Calculated properties

crystal  symmetry  case  measured  theory  result
Ti2Hf  P6/mmm  (11-22) facet  -  r2SCAN  work function 3.80 eV
zinc tin antimonide (ZnSnSb2)  I-42d  -  band gap 0.4 eV (chalcopyrite), band gap 0.4 eV  HSE06  theoretical smallest valence-to-conduction band separation at the same k-point 0.58 eV; theoretical band gap with SOC 0.33 eV
GaCdAgTe3  C222_1  neutral silver vacancy  -  r2SCAN+rVV10  change in net spin moment caused by a single vacancy 0.00 μ_B
ordered Ta0.75Nb0.25  Fm-3m  -  -  r2SCAN  ΔEf 0.00 eV atom⁻¹
GaNi2Mg3  Fd-3m  (111) facet, spin polarization neglected  -  r2SCAN  surface energy per unit area 1.22 J m⁻²
PdBiS  P2_13  (100) facet, sites: 2  -  the study of adsorption in the RPA (on RPBE's orbitals and structures)  RPA site energy difference for adsorbed O (atop minus most favorable other site) 0.14 eV
CoTa2B2  Immm  -  -  r2SCAN  total magnetic moment per atom 0.00 Bohr magnetons per atom
Ti6Si2B  P-62m  (20-21) facet  -  r2SCAN  surface energy per unit area 2.43 J m⁻²
L12 Co3Nb  Pm-3m  spin polarization neglected  -  r2SCAN  atomic volume 11.7 A^3/atom
Mn3NiMgO8  P6_3mc  -  -  r2SCAN+U  bulk modulus K 166 GPa
hexagonal InFeO3  -  -  -  HSE06  theoretical bandgap energy 3.10 eV
Bi8In3Nb4WO28  P1  -  -  HSE06  theoretical bandgap energy 0.73 eV
cryolite-type trisodium yttrium hexafluoride  -  -  -  r2SCAN+rVV10  atomic volume 13.8 A^3/atom
Zr6NiSb2  P-62m  -  -  r2SCAN  bulk modulus K 121 GPa
RhNi3Ge2  Pmc2_1  -  -  r2SCAN  elastic shear modulus 57 GPa; E-modulus 156 GPa
Sn2AgSb3  Cc  -  -  r2SCAN+rVV10  elastic shear modulus 18 GPa; E-modulus 47 GPa
MoSi2-type MoU2  -  -  -  r2SCAN+rVV10  ΔEf 0.10 eV atom⁻¹
Mo3Pt2N  P4132  (210) surface  -  r2SCAN  work function 4.42 eV
Ti2ScN  Cmmm  carbon interstitial  -  r2SCAN  binding energy of a single interstitial C atom 0.81 eV; volume occupied by a single inserted C atom 6.1 Å3; net cell magnetic moment change ΔM for one added C atom 0.00 μ_B
SrAlSiN3  Cc  -  -  r2SCAN+rVV10  elastic shear modulus 102 GPa; E-modulus 255 GPa
SrGe7N10  Pc  -  -  r2SCAN+rVV10  ΔEf -0.31 eV atom⁻¹
Bi3TlO4Cl2  P4/mmm  -  -  HSEsol  theoretical smallest valence-to-conduction band separation at the same k-point 2.46 eV; density ρ 8.46 g cm⁻³; E_compound − E_competing phases 2 meV/atom
Co13Pd2  P-1  -  -  r2SCAN  ΔEf 0.04 eV atom⁻¹
BaCu2O2  I41/amd  -  -  r2SCAN+U  total magnetic moment per atom 0.00 Bohr magnetons per atom